* LiH2N (space group P42/ncm, no. 138): HSE06@PBE calculated Eg (direct) 4.880 eV
* KLaTi2O6 (space group Amm2, no. 38), P = 4 GPa: PBE0 calculated Eg (direct) 4.248 eV
* Bi3SbSe6, 2D slab: HSE03 calculated Eg (direct) 1.433 eV
* Sn3Si3N8 (space group R3, no. 146): PBEsol calculated Eg (direct) 1.488 eV
* KBiTi2O6 (space group P4/mmm, no. 123), cell parameters taken from KBiZr2O6: PBEsol calculated Eg (direct) 1.812 eV [observed: unstrained K0.5Bi0.5TiO3 (alloy, P4mm): optical gap 3.01 eV (ceramic, direct, (αhν)^2 plot, UV-visible Tauc plot)]
* Sc3Al2InN6 (space group C2/m, no. 12): PBE0 calculated Eg (direct) 2.667 eV
* LiNbO3-type lithium metatantalate, (0001) in-plane biaxial strain of +2.25%, no out-of-plane cell relaxation: r2SCAN0 calculated Eg (direct) 6.231 eV [observed: unstrained LiTaO3 (R3c): smallest direct gap 4.9 eV (298 K)]
* stishovite (silicon(IV) oxide) (space group P42/mnm, no. 136), P = 6 GPa: HSE06 calculated Eg (direct) 7.538 eV [observed: SiO2 (P42/mnm) at ambient pressure: optical gap 8.75 eV (single crystal, 290 K, optical absorption threshold)]
* 1T-platinum disulphide, cell parameters taken from PtSe2: HSE06 calculated Eg (direct) 1.124 eV
* Al2PAs (space group R3m, no. 160), P = 4 GPa: PBE calculated Eg (direct) 2.212 eV
* SiGe (space group C2/m, no. 12), (100) biaxial strain, ε = +1.5%: PBE0@PBE calculated Eg (direct) 1.500 eV
* SrTiO3 (space group Amm2), +3% uniaxial strain along [001]: PBEsol calculated Eg (direct) 2.497 eV [observed: unstrained SrTiO3 (cubic perovskite): smallest direct gap 3.75 eV (298 K, Gamma-Gamma)]
* hexagonal gallium mononitride, (0001) in-plane biaxial strain of +1%, no out-of-plane cell relaxation: PBEsol calculated Eg (direct) 1.786 eV [observed: unstrained GaN (wurtzite, P63mc): band gap 3.5 eV]
* 4H-carborundum, uniaxial [0001] strain of -2.4%, laterally clamped: HSE06 calculated Eg (direct) 4.554 eV [observed: unstrained SiC (cubic, F-43m): smallest direct gap 6.0 eV (300 K)]
* Zn2GeHfO6 (space group R3, no. 146), (0001) biaxial strain, ε = -0.8%: HSE06 calculated Eg (direct) 4.875 eV
* Mg2Cd4S3Se3 (space group P3m1), at 2 GPa: GLLB-SC calculated Eg (direct) 2.264 eV